DFT results

When P substituting for O (site 5 of 5) in TaNbO5 (Pm) (1 in 20) is calculated with PBE, the net spin magnetization integrated over the cell is 0.999 μB and the maximum local spin moment is 0.348 μB.

When the As_S defect in HfZrS2Se2 (P-3m1, No. 164) (1 of 8 replaced) is calculated with LDA (remark: doubtful: it includes the strain energy of another functional's geometry), the energy of substitution is 2.50 eV.

We ran MACE-MPA-0 (machine-learned potential) on tetragonal CuZr2 and found that its volume per atom is 19.6 Å^3/atom. When CuZr2 (I4/mmm) is measured, the volume is 19.33 Å³/atom (diffraction).

We ran PBEsol on Ruddlesden-Popper Ba2SnO4(001) surface (t_film = 6.6 Å) and found that its VBM depth below vacuum is 3.67 eV.

When the Bi_Se defect in TaWS2Se2 (P-6m2, No. 187) (1 of 8 replaced) is calculated with r2SCAN+rVV10 (remark: doubtful: the cells may differ in a second way, such as a distortion that only some of them made, so their differences needn't come from the stated change), the DOS within ~0.4 eV of EF is 0.431 states/eV per atom.

We ran optB88-vdW on WMoSe3Te (Pmc2_1, No. 26) and found that its heat of formation is -0.45 eV atom⁻¹.

When rock-salt LiCl is calculated with PET-MAD-S 1.6 (machine-learned potential), the volume per atom is 16.8 Å^3/atom. In the lab, it shows a volume of 17.00 Å³/atom (diffraction).

We ran PBE on Y2ScAlN4 (P2/m) and found that its lattice parameter a is 5.678 Å, its cell parameter along the b axis is 3.267 Å and its unit-cell edge length c is 5.721 Å.

When SiGeO4(100) surface (P2_1, No. 4) (t_film = 4.4 Å) is calculated with PBE, the γ_surf is 0.45 J/m^2.

We ran PBEsol on HfZrO4 (P2_1, No. 4) and found that its heat of formation is -3.61 eV atom⁻¹.

We ran PET-OMat-S (machine-learned potential) on the Sb_Te defect (site 1 of 3) in PtSeTe (Cm, No. 8) (1 of 9 replaced) and found that its energy of substitution is 0.15 eV.

When CoNiSi2 (Pmm2, No. 25) is calculated with LDA, the net spin moment is 0.00 μB/atom.

We ran PBE+D3(BJ) on a free-standing 2D crystal of TaWSe4 (C2/m, No. 12) (2-layer) and found that its average distance from each atom to its closest neighbor is 2.553 Å, its vertical distance between the top and bottom atoms is 9.751 Å and its mean interlayer distance is 6.324 Å.

We ran HSEsol on the (110) surface of MgO (Fm-3m) (9.0 Å film) and found that its theoretical direct band gap is 3.435 eV. As measured, bulk MgO (rock-salt, Fm-3m) has a band gap of 7.8 eV (approximate).

When Ga2AlPAs2(010) surface (Imm2, No. 44) (t_film = 12.0 Å) is calculated with HSE06@PBE, the electron affinity (EA) is 3.88 eV.

When ReW3S6Se2 (P3m1, No. 156) is calculated with HSE06, the theoretical electronic band gap is 0.00 eV.

When tetragonal AgGaS2(110) surface (t_film = 6.0 Å) is calculated with PBE0@PBE, the theoretical direct band gap is 3.772 eV. In the lab, bulk AgGaS2 (chalcopyrite, I-42d) shows a band gap of 2.76 eV.

When Zn2PBr (P3m1, No. 156) is calculated with PBEsol, the volume per atom is 23.3 Å^3/atom.

When the Bi_W defect (next to 3 S and 3 Se) in W2SSe3 (P3m1, No. 156) (1 of 8 replaced) is calculated with r2SCAN+rVV10, the net spin magnetization integrated over the cell is 0.998 μB and the maximum local spin moment is 0.222 μB.

We ran WC on a (110)-oriented film of KHg2 (around 9 Å in thickness) (remark: doubtful) and found that its DOS within ~0.2 eV of EF is 0.374 states/eV per atom.

We ran rSCAN on BaAlSi (P-6m2, No. 187) and found that its DOS within ~0.4 eV of EF is 0.475 states/eV per atom.

We ran r²SCAN on In4P3As (R3m) and found that its theoretical largest gap near EF is 0.677 eV and its theoretical occupied-unoccupied gap is 0.677 eV.

When the P_Te defect in a sheet of PtTe2 (with 12.5% phosphorus) is calculated with PW91, the theoretical largest gap near EF is 0.292 eV and the theoretical occupied-unoccupied gap is 0.000 eV.

When Sb substituting for Si (next to 4 Ni) in CoNi3Si8 (Pmmm) (1 in 16) is calculated with PBE, the DOS within ~0.4 eV of EF is 0.255 states/eV per atom.

We ran MS2 on SnGeSi4O12 (C2, No. 5) and found that its CBM effective mass is 0.61 mₑ.

When a neutral O interstitial in IrO2 (P42/mnm) (24-atom cell) is calculated with PBEsol, the DOS within ~0.4 eV of EF is 0.449 states/eV per atom.

We ran PET-OMat-S (machine-learned potential) on PbCl2-type YbH2(001) surface (t_film = 9.8 Å) and found that its γ_surf is 0.53 J/m^2.

We ran r²SCAN on ZB GaAs(110) surface (t_film = 4.0 Å) and found that its average distance from each atom to its closest neighbor is 2.390 Å, its geometric slab thickness excluding atomic radii is 2.478 Å and its shortest interatomic contact is 2.390 Å.

When TaGeC2(10-10) surface (P6_3mc, No. 186) (t_film = 14.1 Å) is calculated with LDA, the γ_surf is 1.89 J/m^2.

When BaSrTi2O6 (R3m) is calculated with PBE, the maximum zone-centre vibrational frequency of the computational cell is 775.8 1/cm.

We ran PBEsol on HfV2TiO8 (Pmmm, No. 47) and found that its maximum local spin moment is 1.016 μB.

We ran LDA on a free-standing 2D crystal of Al2Ga2Te2SeS (remark: doubtful) and found that its electron affinity (EA) is 4.09 eV.